Formula & Space group & System & Functional & Atomic volume [A^3/atom] & experiment \\
\hline
Au₂In₃Sn & R3m & under uniaxial strain of +1.5% in the [11̄00] direction & GGA-PBEsol & 23.8 & - \\
ScInAlN₃ & Cm & biaxial ε_∥ = -1.2%, (001) plane & PET-MAD-S 1.6+D3(BJ) (machine-learned potential) & 10.6 & - \\
bcc molybdenum & - & P = 6 GPa & PET-OMat-S (machine-learned potential) & 15.4 & Mo (Im-3m) at ambient pressure: volume = 15.58 Å³/atom (diffraction) \\
CuNi₂O₃ & Cmmm & - & GGA-PBE & 9.4 & - \\
In₂TlScBr₆ & Fm3̄m & P = 8 GPa & GGA-PBEsol & 28.8 & - \\
ordered ZrIn₁.₅Al₁.₅ & P4̄m2 & - & GGA-PBE & 20.0 & - \\
Hf₃Nb₂Cr₃N₈ & Pm & biaxial ε_∥ = +3%, (100) plane & CHGNet 0.3.0 (machine-learned potential) & 10.6 & - \\
BaPdS2 & Imma & - & r²SCAN & 22.5 & - \\
Cd₃Ga & R3̄m & - & GGA-PBEsol & 20.4 & - \\
tetragonal La₂CoO₄ & I4/mmm & under uniaxial strain of +2% in the [100] direction & GGA-PBE & 13.6 & unstrained La2CoO4 (Cmce): volume = 13.50 Å³/atom (diffraction) \\
LuCoSi & Pnma & - & GGA-PBE & 15.9 & - \\
KBe₂BO₃F₂ & R32 & P = 5 GPa & r²SCAN & 9.8 & KBe2BO3F2 (R32) at ambient pressure: volume = 11.78 Å³/atom (diffraction) \\
ordered Cd₀.₆Hg₀.₄Te & R3m & - & Stillinger-Weber (force field) & 33.9 & - \\
Cd4As2S & P3m1 & -1% biaxial strain in the (0001) plane & MACE-MPA-0 (machine-learned potential) & 30.2 & - \\
TlAuNP & R3m & P = 3 GPa & GGA-PBEsol & 18.6 & - \\
KLaZr₂O₆ & P4/mmm & P = 5 GPa & GGA-PBE & 14.0 & - \\
InTe & Fm-3m & at 6 GPa & r²SCAN & 27.2 & InTe (Fm-3m) at ambient pressure: volume = 29.22 Å³/atom (diffraction) \\
AuSn₂Sb₂ & C222 & under uniaxial strain of -0.75% in the [100] direction & r²SCAN & 26.4 & - \\
Ag₃MnF₆ & R3̄ & - & PBE+U & 15.9 & - \\
MnNi₄ & R3̄m & - & GGA-PBEsol & 10.3 & - \\
ordered In₀.₂₅Sc₀.₇₅N & P6̄m2 & - & r²SCAN & 13.8 & - \\
2H-WSSe & - & - & LDA & 18.2 & - \\
MgCoPtO₄ & Imma & - & PBE+U & 11.3 & - \\
HfGeO4 & P-4m2 & - & GGA-PBEsol & 10.4 & HfGeO4 (I41/a): volume = 10.34 Å³/atom (diffraction) \\
tricadmium diphosphide (Cd₃P₂) & Ia3̄ & - & r²SCAN & 23.7 & Cd3P2 (Pn-3m): volume = 22.25 Å³/atom (diffraction) \\
EuFe₄Pt₄Al₄ & I4/mmm & - & PBE+U & 15.8 & - \\
B1 calcium monotelluride & - & under uniaxial strain of -2% in the [001] direction & r²SCAN & 32.1 & unstrained CaTe (Fm-3m): volume = 31.93 Å³/atom (diffraction) \\
Fe₂Co₅Cu₃ & P3m1 & - & GGA-PBEsol & 10.8 & - \\
CoPt₂Al & P3m1 & P = 10 GPa & EAM (force field) & 13.6 & - \\
PbSiGe₂ & P3m1 & under uniaxial strain of -2.25% in the [112̄0] direction & GGA-PBEsol & 25.7 & - \\
Ge₂ZrHfO₆ & Pmm2 & - & MACE-MPA-0 (machine-learned potential) & 14.4 & - \\
Lu₂ScAlO₆ & P4/mmm & - & MACE-MPA-0 (machine-learned potential) & 11.2 & - \\